C9H5N (P-1): calculated and measured properties

Volume. Calculations give 11.19 Å³/atom with PET-MAD-S 1.6+D3(BJ) (machine-learned potential), 11.45 Å³/atom with HSE06+D3, 10.96 Å³/atom with r²SCAN+D4, 10.83 Å³/atom with r²SCAN+D3(BJ), 11.15 Å³/atom with HSE06+D3(BJ), 10.44 Å³/atom with PET-OMAD-S+D3(BJ) (machine-learned potential), 10.21 Å³/atom with PBEsol+D3, 10.84 Å³/atom with rVV10 and 10.73 Å³/atom with r²SCAN+rVV10. Experiment gives 11.57 Å³/atom (173 K, diffraction).